First-principles data

crystal; space group; system; theory; remark; highest optical phonon frequency at Γ [1/cm]; measured
PdSn; P63/mmc; -; SG4; without LO-TO splitting; 223; -
NiIrMnV; Pmmm, No. 47; uniaxial [100] strain of -1%; PBEsol; "doubtful; without LO-TO splitting"; 269; -
MnCd₂O₃; P6₃mc, No. 186; -; PBEsol; "not the ground state; without LO-TO splitting"; 486; -
ordered Mg₀.₄Hg₀.₂Zn₀.₄Se; R3m, No. 160; uniaxial [112̄0] strain of +1%; PET-OMat-S+D3(BJ) (machine-learned potential); without LO-TO splitting; 326; -
AgCuGeS₂Te; Cm, No. 8; +3% equibiaxial strain in (010), other strain components zero; PBEsol; without LO-TO splitting; 336; -
Heusler InPd₂Sc; -; constrained to the TiPd₂In lattice; PET-OMAD-S (machine-learned potential); without LO-TO splitting; 238; -
ordered BeCdS₀.₅Te₁.₅; P4̄m2, No. 115; constrained to the Be₂Zn₂STe₃ lattice; PBEsol; without LO-TO splitting; 518; -
ordered Hf₀.₅Ti₀.₅S₃; Pm, No. 6; -; rVV10; without LO-TO splitting; 534; -
Ba₃GeO₅; P4̄3m, No. 215; -; PBEsol; without LO-TO splitting; 721; -
Mo3Se4TeS; Cm; -; rVV10; without LO-TO splitting; 396; -
gamma''-NbNi3; I4/mmm; +1% uniaxial strain along [110], other dimensions held; r2SCAN; without LO-TO splitting; 243; -
B2 RuAl; Pm-3m; -; vdW-DF3-opt2; without LO-TO splitting; 314; -
Y2PtGa3; Cm; -; PET-OMAD-S (machine-learned potential); without LO-TO splitting; 218; -
NbRuIrCo; Pmmm; at 6 GPa; HSE06; without LO-TO splitting; 239; -
Al₂Sc₂InYN₆; Cm, No. 8; -; PBEsol; without LO-TO splitting; 666; -
ordered Hf₃Te₀.₅Se₁.₅; Amm2, No. 38; constrained to the Ti₆TeSe₃ lattice; r2SCAN+rVV10; without LO-TO splitting; 264; -
Mg2CoZn2Hg; C2/m; -; PBEsol; without LO-TO splitting; 289; -
In2O3; Pbcn; +1.5% biaxial strain in the (001) plane; PBEsol; without LO-TO splitting; 596; In2O3 (Ia-3): highest zone-centre phonon = 636 cm⁻¹ (at 10 K, by Raman spectroscopy, on a single crystal)
Ca₃Na₃AsSb₂; P6̄2m, No. 189; -; r2SCAN; without LO-TO splitting; 230; -
nickel sulphide; R3̄m, No. 166; -; LDA; without LO-TO splitting; 365; NiS (R3m): highest zone-centre phonon = 370 cm⁻¹ (Raman)
ordered Cd₀.₇₅Zn₀.₂₅O; P4̄3m, No. 215; -; PBEsol; without LO-TO splitting; 493; -
Y₂SiMoO₈; I4̄, No. 82; -; SevenNet-0+D3(BJ) (machine-learned potential); without LO-TO splitting; 877; -
ordered Sn₀.₅Ge₀.₂Si₀.₃; R3m, No. 160; -; PET-MAD-S 1.6 (machine-learned potential); without LO-TO splitting; 378; -
beta-Cu2HgI4; I-42m; -1.5% uniaxial strain along [001]; LDA; without LO-TO splitting; 160; -
CuMo₄; I4/m, No. 87; -; EAM (force field); without LO-TO splitting; 251; -
Ca6MgCd3Al2; I4mm; -; SevenNet-0 (machine-learned potential); without LO-TO splitting; 187; -
Bi2O2Se; I4/mmm; at 10 GPa; r2SCAN; without LO-TO splitting; 485; -
Heusler InPd₂Mg; -; constrained to the TiPd₂In lattice; HISS; without LO-TO splitting; 256; -
GaAl3N4; P3m1; at 20 GPa; r2SCAN; without LO-TO splitting; 909; -
In₃AuBa₂; Cm, No. 8; under 4 GPa; r2SCAN; without LO-TO splitting; 153; -
Ca3Al2Te6; R3; -3% biaxial strain in the (0001) plane, other dimensions held; r2SCAN; without LO-TO splitting; 348; -
TlBaLiSb₂; I4̄m2, No. 119; -; PET-OMat-S (machine-learned potential); without LO-TO splitting; 204; -